DFT results

At the HSEsol level, In5NP2As2 (R3m) shows a computed band gap of 0.00 eV.
At the r2SCAN level, AgBaGa3 (I4mm, tetragonal) shows a computed band gap of 0.00 eV.
According to r2SCAN+SOC, Ti2ZnGa3 (R-3m) has a computed band gap of 0.00 eV.
At the SG4 level, AlCuNiZn (Cmm2, orthorhombic) shows a computed band gap of 0.00 eV.
According to PBEsol+DMFT, MoSi6W2 (Fmmm, orthorhombic) has a computed band gap of 0.00 eV.
At the HSE12s level, InPdZr (P63/mmc, hexagonal) shows a computed band gap of 0.00 eV.
At the HSE06 level, Heusler Co2GaMn (uniaxial [110] strain of +1.6%, laterally clamped) shows a computed band gap of 0.00 eV. As measured, unstrained Co2GaMn (Fm-3m) has a band gap of 0 eV (a metal, no gap).
At the N12 level, NbSe6Sn3Ta2 (P-62m, hexagonal) shows a computed band gap of 0.00 eV.
At the r2SCAN+D4 level, FLuS (Cmcm, orthorhombic) shows a computed band gap of 2.83 eV.
At the HISS+SOC level, AgBaSi6 (P4/mmm, tetragonal) shows a computed band gap of 0.00 eV.
According to r2SCAN, Ca3Hf2O7 (I4/mmm, tetragonal) has a computed band gap of 4.10 eV.
According to LDA, AlAsIn4P4 (Imm2, orthorhombic) has a computed band gap of 0.57 eV.